Calculated properties

According to WC, HgMnSSe (No. 156) (remark: not the ground state) has a volume of 25.5 Å³ per atom.
According to revTPSS, TaNbTiN3 (No. 187) (uniaxially strained by +2% along [11-20], zero transverse strain) has a density of states within about 0.4 eV of the Fermi level of 0.366 states/eV per atom, an energy relative to the unstrained cell of 6.749 meV/atom and a uniaxial stress, positive in tension of 11.14 GPa.
According to GGA-PBE, Pb2RuSnO6 (No. 123) (external pressure of 15 GPa) has a volume of 12.3 Å³ per atom.
At the rigid-ion Morse (force field) level, ordered Ba0.5Ca0.5TiO3 (No. 123) (-0.5% axial strain in the [110] direction) shows an energy relative to the unstrained cell of 0.245 meV/atom and a uniaxial stress, positive in tension of -1.307 GPa.
According to PET-MAD-S 1.6 (machine-learned potential), ordered AlP0.4As0.6 (No. 160) (remark: without LO-TO splitting) has a highest zone-center phonon frequency of 459 cm⁻¹.
At the GGA-PBEsol level, Sn2GeS3 (No. 164) (remark: without LO-TO splitting) shows a highest zone-center phonon frequency of 238 cm⁻¹.
At the GGA-PBE level, a sheet of PbTiTe3 shows a work function of 4.88 eV.
At the MACE-MPA-0 (machine-learned potential) level, K6BiAs (P4/mmm) shows a bulk modulus of 13 GPa.
According to PET-OMAD-S (machine-learned potential), Ga3N2Bi (No. 119) has a formation energy of -0.16 eV per atom.
According to GGA-PBE, aluminium nitride (No. 225) (remark: without LO-TO splitting) has a highest zone-center phonon frequency of 443 cm⁻¹. Measurements on AlN (F-43m) find a highest zone-centre phonon of 646 cm⁻¹ (film, infrared spectroscopic ellipsometry).
At the GGA-PBEsol level, cobalt metal (No. 225) shows a bulk modulus of 249 GPa. In experiments on Co (Fm-3m), the bulk modulus is 182 GPa (300 K).
At the GGA-PBE level, Pb3MgNb2O9 (P-3m1) shows a hole mass (harmonic mean over directions) of 0.490 m_e.
At the PET-OMAD-S+D3(BJ) (machine-learned potential) level, ordered Zn0.5Cd0.5Se0.25Te0.75 (No. 5) shows a volume of 28.3 Å³ per atom.
At the r2SCAN meta-GGA level, GeC7 (No. 215) ((001) in-plane biaxial strain of +0.5%) shows a hole mass (harmonic mean over directions) of 0.328 m_e, an energy relative to the unstrained cell of 0.884 meV/atom and a mean in-plane stress, positive in tension of 3.942 GPa.
According to GGA-PBEsol, Mg6S4TeSe (No. 143) ((0001) in-plane biaxial strain of -2.4%) has an energy relative to the unstrained cell of 7.323 meV/atom and a mean in-plane stress, positive in tension of -2.026 GPa.
At the rev-vdW-DF2 level, Pd3AlPb2I2 (Imm2) shows a lattice constant a of 4.110 Å, a lattice constant b of 4.454 Å, a lattice constant c of 22.97 Å, a density of 8.011 g/cm³ and a mean distance to the nearest neighbour of 2.781 Å.